DFT (r2SCAN) predicts that Ga$_{3}$Ni$_{4}$Mn (R$\bar{3}$m) has a magnetic moment per atom of 0.58 Bohr magnetons per atom.
DFT (PBEsol) predicts that orthorhombic magnesium silicon nitride (+2.4% [100] uniaxial strain, lateral dimensions fixed) has an ε$_{s}$ of 9.1. Measurements on unstrained MgSiN2 (Pna21) find a static permittivity of 10 (powder).
PBEsol+DMFT gives NiCo$_{5}$Pd$_{2}$Ge$_{4}$ (Fmm2) a highest long-lived on-site d-electron moment in the paramagnetic (PM) phase of 0.588 μ_B, a largest instantaneous d-shell moment m$_{inst}$ of 1.500 μ_B and a mass enhancement m*/m of 1.815.
MS1 predicts that CuO (P42/mmc) has an average volume per atom of 10.9 Å³/atom. Experimentally, CuO (C2/c) has a volume of 10.11 Å³/atom (diffraction).
MS-B86bl predicts that CrZnF$_{6}$ (R$\bar{3}$) (remark: doubtful: it includes the strain energy of another functional's geometry) has a heat of formation of -2.20 eV/atom.
hybrid DFT (HSE06) gives In$_{4}$TlBr$_{5}$ (Immm) a heat of formation of -0.78 eV/atom.
Stillinger-Weber (force field) gives Hg$_{3}$ZnSe$_{4}$ (I$\bar{4}$2m) a VRH shear modulus G of 20.86 GPa, a polycrystalline Young's modulus (Hill) of 55.56 GPa, a C$_{11}$ of 76.47 GPa, a C$_{12}$ of 44.18 GPa, a C$_{13}$ of 44.54 GPa and a C$_{33}$ of 76.46 GPa.
PET-OMat-S+D3(BJ) (machine-learned potential) predicts that GaAl4N5 (I4/m) (at 4 GPa) has a lattice thermal conductivity at 300 K, averaged over x, y and z of 31.61 W m-1 K-1, a phonon thermal conductivity perpendicular to the c-axis at 300 K of 29.54 W m-1 K-1, a lattice thermal conductivity κ$_{L}$ along c at 300 K of 35.77 W m-1 K-1 and an orientation-averaged phonon thermal conductivity at 300 K for isotopically pure material of 31.86 W m-1 K-1.